Calculated properties

At the PET-MAD-S 1.6 (machine-learned potential) level, GeAs2S2Te2 [Imm2, No. 44] shows a formation enthalpy of 0.1 eV/atom.

At the PBEsol+SOC level, TiNbGe4 [Amm2, No. 38] (at the lattice parameters of TiNbSi4) shows a density of electronic states g(E) within roughly 0.2 eV on either side of the Fermi level of 0.500 states/eV per atom.

According to PBE+D3(BJ), Ga2NP [Cm, No. 8] (+1.5% uniaxial deformation along [001]) has a strain energy per atom of 1.655 meV/atom and a longitudinal stress in uniaxial tension (+) or compression (−) of 2.276 GPa.

At the PET-MAD-S 1.6 (machine-learned potential) level, SrGa2 [P6/mmm, No. 191] (ε = -4.5% along [1-100], all other strain components zero) shows a frequency of the lowest Γ-point optical mode (negative values denote imaginary frequencies) of 92.93 cm-1.

According to DFT (PBE), TiSiC2 [P63mc, No. 186] has a formation enthalpy of -0.1 eV/atom.

At the DFT (r2SCAN) level, Zn2SnSiO6 [R3, No. 146] (+2% isotropic strain within the (11-20) plane) shows a reciprocal of the direction-averaged inverse hole effective mass of 2.789 m_e, a strain energy per atom of 8.694 meV/atom and a mean in-plane normal stress in the tension-positive convention of 7.196 GPa.

According to DFT (LDA), BaHfTi2O7 [Imma, No. 74] has a volume of 12 A^3/atom.

At the HSE06@PBE level, hexagonal La2O2S [P-3m1] (-1.2% uniaxial strain along [0001]) shows a theoretical energy band gap of 4.5 eV.

At the HSE06@PBE level, GaAlO3 [Cm] (+2.25% biaxial strain in the (001) plane) shows a theoretical energy band gap of 4.8 eV. In the lab, GaAlO3 (alloy, R-3c) shows a band gap of 6.45 eV (film, XPS energy-loss onset).

At the DFT (PBEsol) level, α-Ti [P63/mmc] (+2.4% biaxial strain in the (0001) plane, other dimensions held) shows a mean NN distance of 2.859 angstrom, a d_min(Ti–first shell) of 2.859 angstrom and a largest Ti–ligand distance in the first coordination shell of 2.966 angstrom.

At the DFT (PBE) level, CoNiSi2As2 [R3m, No. 160] (strained +1.2% in shear between [1-100] and [11-20]) shows a density of electronic states g(E) within roughly 0.2 eV on either side of the Fermi level of 0.456 states/eV per atom, a strain energy per atom of 0.137 meV/atom and a shear component of the stress tensor of 0.266 GPa.

At the DFT (PBE) level, Ta2O5 [Cmmm] (+1.6% biaxial strain in the (001) plane) (remark: without LO-TO splitting) shows an ω_max(Γ) of 774 cm-1.

At the DFT (LDA) level, α-Fe2O3 [R-3c] (spins alternating (10-10) planes) shows a largest local spin magnetic moment μ_spin of 3.195 μ_B. As measured, Fe2O3 (hematite, R-3c) has an ordered moment of 4.9 μB (for Fe, bulk).

At the PBE+D3(BJ) level, Janus SnSSe [P3m1] (+1% biaxial strain in the (0001) plane, other dimensions held) shows a reciprocal of the direction-averaged inverse hole effective mass of 0.678 m_e, a strain energy per atom of 2.028 meV/atom and a mean in-plane normal stress in the tension-positive convention of 1.376 GPa.

At the DFT (PBE) level, S [P3121, No. 152] (remark: doubtful: it relaxed to a cell whose proportions differ from the given one's by over 8%) shows an isotropic shear modulus μ (Hill approximation) of 4.62 GPa, a VRH Young's modulus of 11.53 GPa, an elastic constant C11 of 3.04 GPa, an elastic constant C12 of 0.98 GPa and an elastic constant C13 of 2.20 GPa. Experiment gives S (Fddd) a Young's modulus of 19.4 GPa. Experiment gives S (amorphous, glassy) a shear modulus of 2.1 GPa (273 K).

At the DFT (PBE) level, Cs2SnI6 [Fm-3m, No. 225] shows a volume of 45 A^3/atom. As measured, it has a volume of 43.67 Å³/atom (293 K, diffraction).

According to DFT (PBE), Sr2ZnBi2 [Ibam, No. 72] (ε = +2.4% along [001], all other strain components zero) (remark: doubtful) has a density of electronic states g(E) within roughly 0.2 eV on either side of the Fermi level of 0.083 states/eV per atom.

According to DFT (PBEsol), Sn2GeC [I212121, No. 24] (+2.4% isotropic strain within the (001) plane) has a strain energy per atom of 6.939 meV/atom and a mean in-plane normal stress in the tension-positive convention of 2.142 GPa.

According to DFT (LDA), Ag2BiPO6 [R3] (+1.2% uniaxial strain along [0001]) has a strain energy per atom of 0.039 meV/atom and a longitudinal stress in uniaxial tension (+) or compression (−) of 0.337 GPa.

According to PBE0, CuIn5Se8 [P-42m, No. 111] has a theoretical direct band gap of 1.761 eV. Experiment gives CuIn5Se8 (P-42m) a band gap of 1.32 eV (film).

According to HSE06@PBE, SnGe3Si2N8 [Pm, No. 6] (+0.8% isotropic strain within the (001) plane) has a theoretical direct band gap of 3.573 eV.

According to DFT (PBEsol), VWO5 [Amm2, No. 38] (at the lattice parameters of IrWO5) has a density of electronic states g(E) within roughly 0.2 eV on either side of the Fermi level of 0.411 states/eV per atom, a spin polarization P close to the Fermi level of 82.76 % and a largest local spin magnetic moment μ_spin of 0.643 μ_B.

At the DFT (r2SCAN) level, CaMn2Sb2 [P-3m1, No. 164] shows a theoretical direct band gap of 1.203 eV.

At the DFT (PBE) level, a 2D form of HfVSe4 (uniaxial strain of +0.5% parallel to the shortest primitive vector) shows a theoretical energy band gap of 0.0 eV.

According to rev-vdW-DF2, NiSiH6 [P4/mmm, No. 123] has a volume of 8 A^3/atom.

According to MACE-MPA-0 (machine-learned potential), Hf4AuCuAl6 [C2/m, No. 12] has a volume of 17 A^3/atom.

At the DFT (PBEsol) level, Sr2ZrHfO6 [P4/mcc, No. 124] shows a volume of 14 A^3/atom.

At the AM05 level, GeSc2Se2Te2 [C2, No. 5] (C2 atomic arrangement) (remark: doubtful: the gap is so narrow that the bands may be inverted) shows an electron band mass of 0.48 m_e.

According to DFT (PBE), a sheet of Sb2Se3 has an ionization potential of 5.2 eV.

At the DFT (PBE) level, WReO6 [P4/mmm] (on the lattice of WMoO6) shows a mean NN distance of 1.906 angstrom and a mean distance d_avg of the 6 nearest atoms from the Re site of 1.906 angstrom.

At the DFT (PBE) level, Ga4PN3 [P-43m, No. 215] (P = 10 GPa) (remark: without LO-TO splitting) shows an ω_max(Γ) of 583 cm-1.

At the DFT (PBEsol) level, AgAlW2O8 [C2/c] shows an electron band mass of 2.39 m_e.